Calculated properties

PET-OMat-S (machine-learned potential) run on Ni2In3 (space group #164) finished: volume = 18 Å³/atom; vs measured: volume 17.65 Å³/atom (diffraction)
LDA run on Li2NaAs (space group Fm-3m) (remark: without LO-TO splitting) finished: highest zone-center phonon frequency = 342 cm-1
GLLB-SC run on MgCd2HgSe4 (space group #8) finished: theoretical band gap = 1.5 eV
MACE-MPA-0 (machine-learned potential) run on RbSn2As3O12 (space group #148) finished: volume = 15 Å³/atom
PBE run on YGaP2 (space group #115) finished: elastic constant C11 = 95.01 GPa, elastic constant C12 = 26.49 GPa, elastic constant C13 = 49.00 GPa, elastic constant C33 = 106.6 GPa, elastic constant C44 = -4.82 GPa
WC run on WMoSi2C4 (space group #156), P3m1 order with 20% unlike pairs finished: density of states within about 0.4 eV of the Fermi level = 0.379 states/eV per atom
PBEsol run on Mo3Cr3Si2 (space group #155), +1.5% uniaxial strain along [0001] finished: mean transverse strain = -0.414 %
PBEsol run on cubic perovskite CaRuO3, on the lattice of SrRuO3 finished: mean distance to the nearest neighbour = 2.118 Å, mean distance from the Ca site to its 12 nearest neighbours = 2.766 Å